Computed values

[DFT (PBE)] CuSn₄ (Ccce): volume = 24.6 Å³/atom
[DFT (PBE)] Co₃Ir (Imm2): volume = 12.0 Å³/atom
[SevenNet-l3i5+D3(BJ) (machine-learned potential)] ordered CoSi₀.₇₅Ge₀.₂₅ (R3): volume = 10.9 Å³/atom
[DFT (PBE)] HgCdSeS (Pmm2): volume = 28.4 Å³/atom
[PBE+D4] cubic antiperovskite Ca₃NBi: volume = 23.5 Å³/atom [experimental value: volume 23.36 Å³/atom (diffraction)]
[DFT (PBE)] SnPbGeSi3N8 (Pm): volume = 12.9 Å³/atom
[PET-OMAD-S (machine-learned potential)] K₂Au₈SnGe₃ (Fmm2): volume = 21.6 Å³/atom
[PBE+D3(BJ)] CdI₂ (R3m): volume = 35.5 Å³/atom [experimental value: volume 35.47 Å³/atom (diffraction)]